Computed values

Within LAK, L12 Fe3Ga in Pm-3m (-2.4% uniaxial strain along [001]) is found to have a density of states within about 0.2 eV of the Fermi energy of 0.479 states/eV per atom, an avg. Fermi velocity v$_F$ of 4.130 10⁵ m/s, a spin polarisation in the vicinity of the Fermi level of -27.15 % and a largest atomic spin magnetic moment of 2.702 Bohr magnetons. When unstrained Fe3Ga (Fm-3m) is measured, the ordered moment is 2.5 μB (for Fe).

WHfCN in P4/mmm (on the lattice of TiHfCN) was studied in SevenNet-l3i5 (machine-learned potential), where its C44 equals 44.55 GPa, its Poisson's ratio (Voigt–Reuss–Hill average) equals 0.370, its polycrystalline P-wave velocity equals 5.066 km/s, its transverse sound velocity v$_t$ of the polycrystalline aggregate equals 2.300 km/s and its Debye temperature from elastic wave velocities equals 344.7 K.

VSiC2 in P3m1 was studied in DFT-PBE, where its density of states within about 0.4 eV of the Fermi energy equals 0.505 states/eV per atom.

GdYSi$_4$ in I-4m2 was studied in r²SCAN+rVV10, where its computed electronic band gap equals 0.0 eV.

Cu3Au-type Pd$_3$Mn was studied in DFT (LDA), where its computed electronic band gap equals 0.0 eV.

Within DFT-PBEsol, rubidium chloride in Pm-3m (+0.5% (110) biaxial strain) is found to have a static ε$_r$ of 8. Measurements on unstrained RbCl (NaCl type, Fm-3m) find a static permittivity of 4.92.

Within DFT-PBE, ordered Sn$_{0.2}$Si$_{0.8}$C in P3m1 is found to have a harmonic mean of the directional hole effective masses of 0.607 mₑ, an arithmetic mean of the Voigt and Reuss shear moduli of 150.8 GPa, a modulus of elasticity (Hill average) of 356.9 GPa, a C11 of 409.0 GPa and a C12 of 89.81 GPa.

Within PBE+D3(BJ), AlB$_5$N$_3$P$_3$ in Amm2 (remark: without LO-TO splitting) is found to have an ω$_{max}$(Γ) of 1571 cm^-1.

3R-CaGe2 in R-3m was studied in DFT-PBE, where its density of states within about 0.2 eV of the Fermi energy equals 0.171 states/eV per atom, its avg. Fermi velocity v$_F$ equals 4.590 10⁵ m/s, its Drude plasma energy ħω_p averaged over directions equals 2.010 eV, its unscreened plasma energy in the basal plane equals 1.766 eV, its ω$_p$ ∥ c equals 2.426 eV and its directionally averaged resistivity–mean free path product equals 65.10 10⁻¹⁶ Ω m².

Within PW91, Au$_2$PbSnO$_4$ in P-3m1 (P = 5 GPa) is found to have a density of states within about 0.2 eV of the Fermi energy of 0.349 states/eV per atom.

niobium arsenide in I4$_1$md (+2% (001) biaxial strain) was studied in DFT-PBEsol, where its lowest zone-center optical phonon frequency (negative if imaginary) equals 141.9 cm^-1.

ScTaO4 in P-4m2 was studied in DFT-PBEsol, where its volume per atom equals 10 Å³/atom.